formula  symmetry  system  experiment  theory  mean atomic volume [A^3/atom]
AlAs5Ga4  I-4  +0.5% biaxial strain in the (001) plane  -  SCAN  22.9
O4SiSn  Pmma  -  -  OFR2  22.2
Sr4Zr3TiO12  P4/mmm  at 2 GPa  -  PET-OMAD-S (machine-learned potential)  13.4
NiCr2SnO6  R3  +0.75% biaxial strain in the (11-20) plane  -  rigid-ion Morse (force field)  10.6
ZrSiC2  P3m1  -  -  r²SCAN  13.4
fluorite-type tin dioxide  Fm-3m  -  SnO2 (P42/mnm): volume = 11.92 Å³/atom (diffraction)  vdW-DF2  12.0
BNi2Pd4Ti2  I4/mmm  -  -  r²SCAN  13.4
Ba2NbO6Tl  Fm-3m  -  -  MACE-MPA-0 (machine-learned potential)  15.7
Cu2Nb  Immm  -  -  MS-PBEl  13.7
Sr3Ta2O3S4  P63  -  -  BEEF-vdW  21.5
Ag4Tl4S6TeSe  P1  +3.6% uniaxial strain along [001]  -  PBEsol  26.5
rutile vanadium dioxide  -  -3% uniaxial strain along [110]  unstrained VO2 (P42/mnm): volume = 9.77 Å³/atom (diffraction)  PBEsol  9.5
SeSr2Te  P4/nmm  -  -  LDA  36.9
Ga4Mn5Zn  P4/mmm  +0.8% biaxial strain in the (001) plane  -  PBEsol  12.8
NbTaW2  Fm-3m  -  -  PBEsol  16.5
C10H8N2S2  P21/c  at 1.5 GPa  C10H8N2S2 (P21/c) at ambient pressure: volume = 10.94 Å³/atom (153 K, diffraction)  rVV10  9.7
NiRhTi4  P4/mmm  -2% biaxial strain in the (001) plane  -  PET-OMAD-S (machine-learned potential)  14.3
Ag2AlCa2Sn3  Cm  at 0.5 GPa  -  PBEsol  22.9
FeHfPd6  P4/mmm  -2.4% biaxial strain in the (001) plane  -  PBEsol  14.4
Cl4CrLi2  C2/m  -  Cl4CrLi2 (C2/c): volume = 20.39 Å³/atom (diffraction)  r²SCAN  19.5
BiTiO3  R-3c  -  -  PBEsol  11.9
SSn5Te4  R-3m  at 8 GPa  -  r²SCAN  26.8
C2Cr3N3Ta2  P3m1  -2.25% biaxial strain in the (0001) plane  -  PET-OMAD-S (machine-learned potential)  8.9
PtGe  P63/mmc  -  PtGe (Pnma): volume = 16.14 Å³/atom (diffraction)  PET-OMat-S (machine-learned potential)  17.7